Simulation summary

Br1 I3 Pt1 (space group Cc) | r2SCAN+rVV10 | average Bader volume of Pt: 18.1 Å³ | average Bader volume of I: 37.0 Å³ | average Bader volume of Br: 35.3 Å³
Sc4GaN2S (space group P-6m2) | r²SCAN | average Bader volume of Sc: 10.2 Å³ | average Bader volume of Ga: 28.1 Å³ | average Bader volume of N: 15.1 Å³ | average Bader volume of S: 21.8 Å³
B1 Ge6 Ta10 (space group P-31m) | r²SCAN | reflectance at 450 nm: 46 % | reflectance at 550 nm: 54 % | reflectance at 633 nm: 56 % | reflectance at 650 nm: 56 %
C3 La2 N6 (space group C2/m) | r²SCAN | electron effective mass at 3° from the normal to the ab plane: 0.44 mₑ | electron effective mass along the b axis: 1.8 mₑ | electron effective mass me* at 3° from a: 2.9 mₑ
Ba5 La1 O6 (space group C2/m) | r²SCAN | real part of the relative permittivity at 633 nm: 1.7 | imaginary dielectric function ε2(633 nm): 0.22
C3H6N2O4 (space group P21/c) | r2SCAN+rVV10 | bulk modulus B: 15 GPa
B1 Hf1 N3 Zr3 (space group Pm-3m) | r²SCAN | bulk modulus B: 239 GPa
Cs1 Hf1 O3 Rb1 (space group C2/c) | r²SCAN | me*: 0.44 mₑ
Zr2Au3 (space group P4/nmm) | r²SCAN | elastic tensor component C11: 186 GPa | elastic tensor component C12: 142 GPa | elastic tensor component C13: 117 GPa | elastic tensor component C33: 238 GPa | elastic tensor component C44: 64.6 GPa | elastic tensor component C66: 99.1 GPa
KDP-type NH6AsO4 | r²SCAN | hole eff. mass (ab plane): 32 mₑ | effective hole mass along the crystallographic c axis: 12 mₑ
Cd2 Pb1 Rb2 Te4 (space group C2/m) | r2SCAN shifted to the HSE06 gap with spin–orbit coupling | refractive index extrapolated to infinite wavelength: 2.73 | ion-clamped dielectric constant: 7.47 | n(589 nm): 3.29 | static electronic birefringence: 0.101 | birefringence Δn at 589 nm: 0.208 | direct absorption onset at α = 1 μm⁻¹: 1.87 eV
V2Mn21C6 (space group P1) | r²SCAN | intraband plasma frequency: 0.91 eV | Fermi velocity vF (rms): 0.85 ×10⁵ m/s | ρλ: 54.4 ×10⁻¹⁶ Ω m² | plasma frequency along the direction where it is lowest: 0.81 eV | ħω_p (max): 1.02 eV | ρ0λ along the best axis: 45.8 ×10⁻¹⁶ Ω m²
Ta4WMo (space group P4/mmm) | r²SCAN | absorption cross section per unit volume of a small sphere in water from 400 to 700 nm: 12 μm²/μm³ | absorption cross section per unit volume of a small sphere in water from 700 to 1350 nm: 5.3 μm²/μm³
F9 Mg1 Ni2 Tl3 (space group P-3m1) | HSE | largest magnitude of the magnetisation integrated over one Ni-centred atomic sphere: 1.77 Bohr magnetons
Au2 Mg5 Pt1 (space group Pbam) | r²SCAN | absorption cross section per unit volume of a small sphere in water from 400 to 700 nm: 18 μm²/μm³ | absorption cross section per unit volume of a small sphere in water from 700 to 1350 nm: 2.1 μm²/μm³
As1 O1 Y1 Zn1 (space group P4/nmm) | GW (G0W0@r2SCAN) | calculated VBM–CBM gap: 2.09 eV; vs experiment: band gap = 1.9 eV (optical)